DFT results

r²SCAN+rVV10 gives Ba₂Sr(PO₄)₂ (R3m) a mean atomic volume of 13.9 Å³/atom.
HSEsol gives KSb (P3₁21) a mean atomic volume of 39.3 Å³/atom. When KSb (P21/c) is measured, the volume is 37.39 Å³/atom (diffraction).
BEEF-vdW against the same mixture predicts that Ta₃Mo₃BP₂ (P6̄2m) (compare: mixture) has a ΔE vs. competing-phase mixture (BEEF-vdW) of -16 meV atom⁻¹.
r2SCAN gives LaW2C2 (I4/mmm) a theoretical band gap of 0.00 eV.